Task: estimate the DFT (PBEsol) result for PdCuSn2 in P-3m1.
Answer: computed band gap 0.00 eV

Q: What does DFT (r2SCAN) give for WHfN₂ in P6̄m2, No. 187 (on the lattice of WMoN2)?
A: The computed band gap is 0.00 eV.

Task: estimate the DFT (PBE) result for calcite-type AlBO₃.
Answer: computed band gap 5.91 eV

Q: What does DFT (PBE) give for Al₂SbP in P4̄m2, No. 115?
A: The computed band gap is 0.63 eV.

Task: estimate the DFT (PBE) result for antifluorite Rb₂Se.
Answer: computed band gap 1.79 eV

In the lab, AlF3 (R-3c) at ambient pressure shows a band gap of 11.0 eV (approximate value).
Task: estimate the hybrid DFT (HSE06) result for alpha-AlF3 in R-3c (at 2.5 GPa).
Answer: computed band gap 10.56 eV

In experiments on CaF2 (Fm-3m), the band gap is 12.0 eV (fluorite).
Task: estimate the PBEsol+D3(BJ) result for CaF2 in Fm-3m.
Answer: computed band gap 7.36 eV

Experimentally, unstrained BN (zincblende, F-43m) has a band gap of 6.4 eV (300 K, indirect).
Q: What does GW (G0W0 from PBE) give for zinc-blende BN (+1% biaxial strain in the (001) plane)?
A: The computed band gap is 5.76 eV.

Q: What does PBE0 give for KScO₂ in R3̄m, No. 166?
A: The computed band gap is 6.14 eV.

Task: estimate the DFT (PBEsol) result for rock-salt LaP in Fm-3m (at 8 GPa).
Answer: computed band gap 0.00 eV

Q: What does DFT (PBEsol) give for VTaSi₂ in P6̄m2, No. 187?
A: The computed band gap is 0.00 eV.

Q: What does DFT (LDA) give for SnH₂ in I4/mmm, No. 139?
A: The computed band gap is 0.00 eV.

In experiments on ZnO (zinc blende, F-43m) at ambient pressure, the band gap is 3.27 eV.
Q: What does HSE06@PBE give for zinc-blende ZnO (at 5 GPa)?
A: The computed band gap is 2.54 eV.

Experiment gives BaSe (Fm-3m) a band gap of 3.6 eV.
Task: estimate the GW (G0W0 from PBEsol) result for NaCl-type BaSe.
Answer: computed band gap 3.08 eV

In experiments on unstrained InP (zincblende, F-43m), the band gap is 1.42 eV (direct).
Q: What does hybrid DFT (HSE06) give for zinc-blende InP in F-43m (-2% uniaxial strain along [111])?
A: The computed band gap is 1.27 eV.

Task: estimate the PBE0@PBE result for NaSbF6 in Fm-3m (at 3 GPa).
Answer: computed band gap 8.65 eV

Q: What does DFT (LDA) give for ScInSi₂O₇ in C2, No. 5?
A: The computed band gap is 3.72 eV.

In the lab, unstrained RuAs2 (Pnnm) shows an optical gap of 0.8 eV (powder, 295 K, approximate, diffuse reflectance).
Task: estimate the PBE0@PBE result for marcasite-type RuAs2 in Pnnm (+2% biaxial strain in the (001) plane).
Answer: computed band gap 1.59 eV

Experimentally, SrZn2Ge2 (I4/mmm) has a band gap of 0 eV (metallic, no gap).
Q: What does DFT (PBEsol) give for SrZn₂Ge₂ in I4/mmm, No. 139?
A: The computed band gap is 0.00 eV.

Q: What does LAK give for KAuF4 in I4/mcm (on the lattice of KBrF4)?
A: The computed band gap is 2.99 eV.

Task: estimate the PBE+D3(BJ) result for ZnSiN2 in P3m1.
Answer: computed band gap 0.97 eV

Experiment gives CuI (F-43m) a band gap of 2.95 eV (sphalerite, 298 K, direct).
Task: estimate the HSE03 result for γ-CuI in F-43m.
Answer: computed band gap 2.43 eV

When CaPb3 (Pm-3m) is measured, the band gap is 0 eV (L1_2, a metal, no gap).
Task: estimate the WC result for CaPb₃ in Pm3̄m, No. 221.
Answer: computed band gap 0.00 eV

Q: What does rVV10 give for WMoIrCu in Pmm2, No. 25?
A: The computed band gap is 0.00 eV.